At the PBEsol level, Fe3PdN (Pm-3m) shows a bulk modulus B of 216 GPa.
According to PET-OMat-S (machine-learned potential), ordered RuGe0.25Si0.75 (#146) has an elastic stiffness coefficient c44 of 74.12 GPa, a polycrystalline Poisson's ratio ν (Hill average) of 0.307, a polycrystalline longitudinal elastic wave velocity v_l of 5.881 km/s, a shear sound speed (polycrystalline) of 3.103 km/s and a Debye temperature Θ_D from the average sound velocity of 432.5 K.
According to PBEsol, Rh3Co (#65) has a calculated energy band gap of 0.00 eV.
According to PBEsol, HfZr2MoB8 (Pmmm) has a lattice parameter along the a axis of 3.125 angstrom, a b of 5.398 angstrom, a c of 6.821 angstrom, a volumetric mass density of 7.842 g/cm3 and a mean nearest-neighbour distance of 2.021 angstrom.
At the PBEsol level, Sr2HfTiO6 (P4/mmm) shows a cell volume per atom of 12.8 Å3/atom.
According to PBE, ordered Mg0.25Zn0.75O (#121) (biaxial ε_∥ = +1.5%, (001) plane) has a calculated lowest direct band-gap energy E_dir of 1.213 eV. Measurements on Mg0.25Zn0.75O (alloy, P63mc) find a band gap of 3.83 eV (film, optical absorption).
According to PBE, cubic CdTe has a cell volume per atom of 36.3 Å3/atom. In experiments on it, the volume is 34.01 Å³/atom (diffraction).
According to GFN1-xTB (tight binding), B3N2As (#12) has a DOS near E_F (about ±0.4 eV) of 0.112 states/eV per atom, an arithmetic mean of the Voigt and Reuss shear moduli of 77.82 GPa and a Hill-averaged Young's modulus of 194.6 GPa.
According to PBE, FeSe (#194) (FM spin arrangement) has a calculated energy band gap of 0.00 eV.
At the PBE+D3 level, a sheet of In2Te3 shows an E_vac − E_VBM of 4.81 eV.
According to PET-MAD-S 1.6 (machine-learned potential), Pb2Mg2Se3Te (#156) (remark: without LO-TO splitting) has a highest Γ-point phonon frequency of 287 cm⁻¹.
According to PET-OMat-S (machine-learned potential), Sb2AlAs3 (#119) has a cell volume per atom of 29.7 Å3/atom.
At the PBE level, LuYO3 (#156) (biaxial ε_∥ = +1.2%, (0001) plane) (remark: without LO-TO splitting) shows a highest Γ-point phonon frequency of 495 cm⁻¹.
At the r2SCAN+rVV10 level, ZrSnSSe3 (P3m1) (-1.2% biaxial strain in the (0001) plane) shows a cell volume per atom of 24.9 Å3/atom.
According to LDA, wurtzite-derived MgGeN2 (biaxial ε_∥ = +1%, (100) plane) has a strain energy per atom of 2.091 meV/atom and a mean in-plane normal stress in the tension-positive convention of 2.989 GPa.
At the LDA level, Co9NbTa2 (#164) (at 5 gigapascals) shows a DOS near E_F (about ±0.4 eV) of 1.041 states/eV per atom.
According to r²SCAN, Cd2SeTe (R-3m) has a DOS near E_F (about ±0.2 eV) of 0.229 states/eV per atom and an average Fermi velocity of 4.199 10⁵ m/s.
At the PET-OMat-S+D3(BJ) (machine-learned potential) level, In2SeS (P-6m2) shows a bulk modulus B of 28 GPa.
According to PBE+D3(BJ), InS (#12) has a cell volume per atom of 23.0 Å3/atom. Experiment gives InS (Pnnm) a volume of 23.29 Å³/atom (diffraction).
According to PBE, TiSiC2 (P63mc) (remark: doubtful) has an electron band mass of 0.78 m0.
According to PBE, Hf3ZrSe8 (C2/m) (+1% biaxial strain in the (100) plane) has a hole effective mass (harmonic mean over directions) of 0.515 m0.
According to LDA+SOC, ScBiO3 (#161) (remark: doubtful) has a hole effective mass (harmonic mean over directions) of 1.999 m0.
At the PBEsol level, SnHfZn2O6 (#14) (biaxial ε_∥ = +3%, (010) plane) shows a hole effective mass (harmonic mean over directions) of 1.331 m0, a strain energy per atom of 18.62 meV/atom and a mean in-plane normal stress in the tension-positive convention of 8.901 GPa.
At the PET-MAD-S 1.6 (machine-learned potential) level, RuSc3C4 (#71) (biaxial ε_∥ = -2%, (001) plane) shows a cell volume per atom of 11.2 Å3/atom. Measurements on unstrained RuSc3C4 (Immm) find a volume of 11.51 Å³/atom (293 K, diffraction).